Task: estimate the TM result for alpha-GeSe (+0.75% uniaxial strain parallel to [010]).
Answer: theoretical minimum vertical band gap 0.963 eV
In experiments on unstrained GeSe (Pnma), the smallest direct gap is 1.15 eV (single crystal, room-temperature absorption).

Q: What does HSEsol give for CsAcSe2 (space group P6_3/mmc, no. 194) (keeping the CsAcTe2 lattice)?
A: The theoretical minimum vertical band gap is 3.053 eV.

Q: What does GW (G0W0@r2SCAN) give for RbCuF6 (space group R-3, no. 148) (keeping the RbAuF6 lattice)?
A: The theoretical minimum vertical band gap is 4.349 eV.

Q: What does DD-PBE0 give for C6H11NO5 (space group P1, no. 1) (under 2 GPa)?
A: The theoretical minimum vertical band gap is 8.820 eV.

Task: estimate the vdW-DF-cx result for W3Se3S2Te (space group Cm, no. 8) (sheared by +6.75% between the [100] and [010] axes).
Answer: theoretical minimum vertical band gap 1.260 eV

Q: What does HSE06@PBE give for beta-Si3N4?
A: The theoretical minimum vertical band gap is 6.033 eV.
Experimentally, Si3N4 (Fd-3m) has a band gap of 4.85 eV (powder, soft X-ray emission and absorption).

Task: estimate the DFT-LDA result for SnPt3S3Se5 (space group Pm, no. 6) (+2% (001) biaxial strain, out-of-plane dimension fixed).
Answer: theoretical minimum vertical band gap 0.593 eV

Q: What does hybrid DFT (HSE06) give for Na4Cu2I5Cl (space group C2/m, no. 12)?
A: The theoretical minimum vertical band gap is 3.254 eV and the reciprocal of the direction-averaged inverse hole effective mass is 0.833 m_0.

Q: What does SOGGA give for Pb6CdS7 (space group I4/mmm, no. 139)?
A: The theoretical minimum vertical band gap is 0.628 eV.

Task: estimate the DFT-LDA result for Ca2MoO5 (space group C2, no. 5) ((001) biaxial strain, ε = -0.75%).
Answer: theoretical minimum vertical band gap 3.051 eV

Task: estimate the DFT (PBEsol) result for CO2 (space group C2/m, no. 12).
Answer: theoretical minimum vertical band gap 6.287 eV

Q: What does hybrid DFT (HSE06) give for alpha-Bi2O3 (space group P21/c) (+1.5% biaxial strain in the (001) plane)?
A: The theoretical minimum vertical band gap is 3.587 eV.
In the lab, unstrained Bi2O3 (β, tetragonal, P-421c) shows a band gap of 2.58 eV.

Q: What does DFT (r2SCAN) give for wurtzite MgSe (space group P6_3mc, no. 186) (-2.25% uniaxial strain parallel to [11-20])?
A: The theoretical minimum vertical band gap is 3.353 eV.
In the lab, unstrained MgSe (zincblende, F-43m) shows a band gap of 4.0 eV.

Q: What does hybrid DFT (HSE06) give for Ba2ScBiO2Te3 (space group Cm, no. 8)?
A: The theoretical minimum vertical band gap is 2.707 eV.

Task: estimate the hybrid DFT (HSE06) result for Cs2BaZn2Se4 (space group C2/m, no. 12).
Answer: theoretical minimum vertical band gap 2.745 eV

Task: estimate the QSGW result for Br (space group Cmce, no. 64).
Answer: theoretical minimum vertical band gap 4.343 eV